First-principles data

LiNi2AlO4 [Cmmm] by r2SCAN+U → highest magnetic moment on any atom 1.64 Bohr magnetons, saturation magnetization 0.00 T, E(lowest non-FM order) − E(FM) -124.9 meV per magnetic atom
Sr₂Rh₃Ag [R3̄m] by PBEsol (remark: the magnetic order is undecided) → highest magnetic moment on any atom 0.19 Bohr magnetons, saturation magnetization 0.00 T, unsigned degree of spin polarisation at EF 0.0 %, E(lowest non-FM order) − E(FM) -2 meV per magnetic atom
HfMnPd₂ [I4/mmm] by r2SCAN → highest magnetic moment on any atom 4.05 Bohr magnetons, saturation magnetization 0.00 T, unsigned degree of spin polarisation at EF 0.0 %, E(lowest non-FM order) − E(FM) -42 meV per magnetic atom
spinel calcium chromite by PBE → highest magnetic moment on any atom 2.38 Bohr magnetons, saturation magnetization 0.00 T, E(lowest non-FM order) − E(FM) -13 meV per magnetic atom [experimental value: CaCr2O4 (Pnma): ordered moment 2.88 μB (for Cr, 1.5 K, neutron powder diffraction)]
TiRe₂Co₃P₃ [Amm2] by r2SCAN → highest magnetic moment on any atom 0.93 Bohr magnetons, saturation magnetization 0.22 T, unsigned degree of spin polarisation at EF 63 %, E(lowest non-FM order) − E(FM) 19 meV per magnetic atom
EuRh2Cd2 [I4/mmm] by r2SCAN → highest magnetic moment on any atom 6.73 Bohr magnetons, saturation magnetization 0.73 T, unsigned degree of spin polarisation at EF 65 %, E(lowest non-FM order) − E(FM) 1 meV per magnetic atom
Fe₃Ir₄Si [P3̄m1] by r2SCAN (remark: the magnetic order is undecided) → highest magnetic moment on any atom 3.34 Bohr magnetons, saturation magnetization 0.09 T, unsigned degree of spin polarisation at EF 9 %, E(lowest non-FM order) − E(FM) -88 meV per magnetic atom
Gd₃ScO₆ [R3̄] by r2SCAN → highest magnetic moment on any atom 6.84 Bohr magnetons, saturation magnetization 0.00 T, E(lowest non-FM order) − E(FM) -4 meV per magnetic atom
AgMo4O6F14 [P-1] by r2SCAN → highest magnetic moment on any atom 0.48 Bohr magnetons, saturation magnetization 0.00 T, E(lowest non-FM order) − E(FM) -28 meV per magnetic atom
KCaMnO4 [Fdd2] by r2SCAN+U (remark: the magnetic order is undecided) → highest magnetic moment on any atom 1.55 Bohr magnetons, saturation magnetization 0.22 T, E(lowest non-FM order) − E(FM) 0.0 meV per magnetic atom
FeRu [P6₃/mmc] by PBE → highest magnetic moment on any atom 2.20 Bohr magnetons, saturation magnetization 0.00 T, unsigned degree of spin polarisation at EF 0.0 %, E(lowest non-FM order) − E(FM) -90 meV per magnetic atom
GdRh₂Zn [Fm3̄m] by r2SCAN → highest magnetic moment on any atom 7.02 Bohr magnetons, saturation magnetization 1.25 T, unsigned degree of spin polarisation at EF 6 %, E(lowest non-FM order) − E(FM) 5 meV per magnetic atom
hübnerite (manganese tungsten oxide) by r2SCAN+rVV10 → highest magnetic moment on any atom 4.06 Bohr magnetons, saturation magnetization 0.00 T [experimental value: ordered moment 4.5 μB (wolframite, monoclinic P2/c, for Mn, 9 K, neutron diffraction)]
Ce₃NpO₈ [R3̄m] by r2SCAN (remark: the magnetic order is undecided) → highest magnetic moment on any atom 2.59 Bohr magnetons, saturation magnetization 0.22 T, E(lowest non-FM order) − E(FM) 0.0 meV per magnetic atom
CeNiIn₂ [Cmcm] by r2SCAN → highest magnetic moment on any atom 0.98 Bohr magnetons, unsigned degree of spin polarisation at EF 0.0 %
EuPd₂Sb₂ [P4/nmm] by r2SCAN → highest magnetic moment on any atom 6.85 Bohr magnetons, saturation magnetization 0.00 T, unsigned degree of spin polarisation at EF 0.0 %, E(lowest non-FM order) − E(FM) -7 meV per magnetic atom
Co₃Ga [Pm3̄m] by r2SCAN → highest magnetic moment on any atom 1.80 Bohr magnetons, saturation magnetization 1.26 T, unsigned degree of spin polarisation at EF 67 %
Fe₆ZnAs [Fm3̄m] by r2SCAN → highest magnetic moment on any atom 2.79 Bohr magnetons, saturation magnetization 1.89 T, unsigned degree of spin polarisation at EF 35 %, E(lowest non-FM order) − E(FM) 146 meV per magnetic atom
Ca₂FeGaO₅F [Cc] by r2SCAN+U (remark: the magnetic order is undecided) → highest magnetic moment on any atom 3.38 Bohr magnetons, saturation magnetization 0.00 T, E(lowest non-FM order) − E(FM) -0.4 meV per magnetic atom
CsFe₂Cl₇ [I4/mmm] by r2SCAN+U+rVV10 → highest magnetic moment on any atom 3.85 Bohr magnetons, saturation magnetization 0.00 T, E(lowest non-FM order) − E(FM) -140.7 meV per magnetic atom
BeFeCl4 [Cmcm] by r2SCAN+rVV10 → highest magnetic moment on any atom 3.51 Bohr magnetons, saturation magnetization 0.00 T, E(lowest non-FM order) − E(FM) -6.7 meV per magnetic atom
RbTi₃PbBi₄ [P6/mmm] by r2SCAN → highest magnetic moment on any atom 0.54 Bohr magnetons, saturation magnetization 0.08 T, unsigned degree of spin polarisation at EF 56 %, E(lowest non-FM order) − E(FM) 0.0 meV per magnetic atom
Nb₃Co₃N [Fd3̄m] by PBEsol → highest magnetic moment on any atom 0.67 Bohr magnetons, saturation magnetization 0.13 T, unsigned degree of spin polarisation at EF 10 %, E(lowest non-FM order) − E(FM) 9 meV per magnetic atom
Ba₂LaMoO₆ [Fm3̄m] by PBE → highest magnetic moment on any atom 0.29 Bohr magnetons, saturation magnetization 0.00 T, unsigned degree of spin polarisation at EF 0.0 %, E(lowest non-FM order) − E(FM) -3 meV per magnetic atom
Cs₂TaBr₆ [I4/mmm] by r2SCAN+rVV10 → highest magnetic moment on any atom 0.60 Bohr magnetons, saturation magnetization 0.00 T, E(lowest non-FM order) − E(FM) -6 meV per magnetic atom
Ba₂RuO₃(BO₃) [R3m] by r2SCAN → highest magnetic moment on any atom 1.30 Bohr magnetons, saturation magnetization 0.00 T, E(lowest non-FM order) − E(FM) -21 meV per magnetic atom
delafossite silver nickel oxide [R3̄m] by r2SCAN (remark: the magnetic order is undecided) → highest magnetic moment on any atom 0.98 Bohr magnetons, saturation magnetization 0.26 T, unsigned degree of spin polarisation at EF 100 %, E(lowest non-FM order) − E(FM) 1 meV per magnetic atom [experimental value: AgNiO2 (2H delafossite, charge-ordered tripled cell, P6322): ordered moment 1.552 μB (for Ni, 4 K, neutron powder diffraction)]
FeBrCl₂ [C2/m] by r2SCAN+U → highest magnetic moment on any atom 4.02 Bohr magnetons, saturation magnetization 0.00 T, E(lowest non-FM order) − E(FM) -4 meV per magnetic atom
CrThO₄ [I4₁/amd] by r2SCAN+U+rVV10 → highest magnetic moment on any atom 1.50 Bohr magnetons, saturation magnetization 0.00 T, E(lowest non-FM order) − E(FM) -2 meV per magnetic atom
NiAlF₆ [R3̄] by r2SCAN+U → highest magnetic moment on any atom 2.27 Bohr magnetons, saturation magnetization 0.00 T, E(lowest non-FM order) − E(FM) -3 meV per magnetic atom
MnZn2As2 [P-4m2] by r2SCAN → highest magnetic moment on any atom 4.11 Bohr magnetons, saturation magnetization 0.00 T, E(lowest non-FM order) − E(FM) -134 meV per magnetic atom
Sr₂CuMnO₅ [Pmmm] by r2SCAN+U → highest magnetic moment on any atom 2.60 Bohr magnetons, saturation magnetization 0.00 T, unsigned degree of spin polarisation at EF 0.0 %, E(lowest non-FM order) − E(FM) -48 meV per magnetic atom